Computed values

At the DFT-HSE06 level, CuMg2InS4 (space group Pmn21) shows a V/N of 22.2 A^3/atom.
At the DFT-r2SCAN level, L10 platinum manganese shows a V/N of 14.7 A^3/atom. As measured, it has a volume of 14.66 Å³/atom (diffraction).
At the DFT-r2SCAN level, Mo₁₈Zr₁₈ON₁₇ (space group #99) (no spin) shows a V/N of 13.4 A^3/atom.
At the DFT-r2SCAN level, LiGeTe2 (space group P-1) shows a V/N of 29.3 A^3/atom.
According to DFT-r2SCAN, MoMg₇Li₈Rb₈O₁₆ (space group #1) has a V/N of 14.7 A^3/atom.
According to DFT-r2SCAN, Ag₂₄OS₇F₈ (space group #146) has a V/N of 17.7 A^3/atom.
At the DFT-HSE06 level, Co2P5O16 (space group P2/c) shows a V/N of 14.1 A^3/atom.
According to r²SCAN+rVV10, cryolite-type sodium hexafluoroyttrate (space group #14) has a V/N of 13.8 A^3/atom.
At the DFT-HSE06 level, Li2SiS3 (space group Cmc21) shows a V/N of 19.5 A^3/atom.
According to r²SCAN+rVV10, baddeleyite-type NbON (space group P21/c) has a V/N of 10.7 A^3/atom. Measurements on it find a volume of 10.65 Å³/atom (diffraction).
According to r²SCAN+U, VY₂O₅ (space group #15) has a V/N of 14.0 A^3/atom.
According to HSEsol, Sr3Ga2O6 (space group P21/c) has a V/N of 16.7 A^3/atom.
According to DFT-HSE06, Bi₃SmO₄Cl₄ (space group #25) has a V/N of 19.8 A^3/atom.
According to r²SCAN+rVV10, Al₂NiS₄ (space group #164) has a V/N of 19.3 A^3/atom.
According to DFT (LDA), AlZr₂C MAX phase has a V/N of 16.7 A^3/atom.
At the HSEsol level, Sn₃Ti₁₆FeO₄₀ (space group #1) shows a V/N of 10.4 A^3/atom.
At the DFT-r2SCAN level, Y20FeSi11 (space group Amm2) shows a V/N of 24.8 A^3/atom.
According to r²SCAN+rVV10, In₃ScS₆ (space group #148) (no spin) has a V/N of 21.8 A^3/atom.
According to DFT-r2SCAN, ZnTi₂N (space group #63) has a V/N of 12.6 A^3/atom.
At the DFT-r2SCAN level, niocalite NbCa₇Si₄O₁₇F shows a V/N of 13.1 A^3/atom. As measured, it has a volume of 13.07 Å³/atom (diffraction).
According to r²SCAN+rVV10, ZrGeTe₃ (space group #148) has a V/N of 30.3 A^3/atom.
According to DFT-r2SCAN, Cu₃Ni₅ (space group #166) has a V/N of 10.8 A^3/atom.
At the r²SCAN+rVV10 level, Pb₂Te₅ (space group #1) shows a V/N of 34.7 A^3/atom.
According to DFT-r2SCAN, V₄₀LiC₁₆ (space group #1) (no spin) has a V/N of 10.6 A^3/atom.
At the DFT-r2SCAN level, Mg6Se5S (space group C2/m) shows a V/N of 19.9 A^3/atom.
At the DFT-r2SCAN level, CeAuSb (space group P63/mmc) shows a V/N of 26.5 A^3/atom. As measured, it has a volume of 25.56 Å³/atom (295 K, diffraction).
According to DFT-PBEsol, FeHf₄₈Mg₁₅N₁₆ (space group #42) has a V/N of 17.2 A^3/atom.
According to r²SCAN+rVV10, zabuyelite (lithium carbonate) has a V/N of 9.5 A^3/atom. Experiment gives it a volume of 9.74 Å³/atom (diffraction).
At the DFT-r2SCAN level, Ta2SiC (space group P63/mmc) shows a V/N of 13.7 A^3/atom.
At the r²SCAN+rVV10 level, ZnInAsSe (space group R3m) shows a V/N of 25.5 A^3/atom.
According to DFT-r2SCAN, LuBaLiS₃ (space group #12) has a V/N of 23.5 A^3/atom.
According to DFT-r2SCAN, Sr₃Ga₃Ge₂NbO₁₄ (space group #150) has a V/N of 13.6 A^3/atom.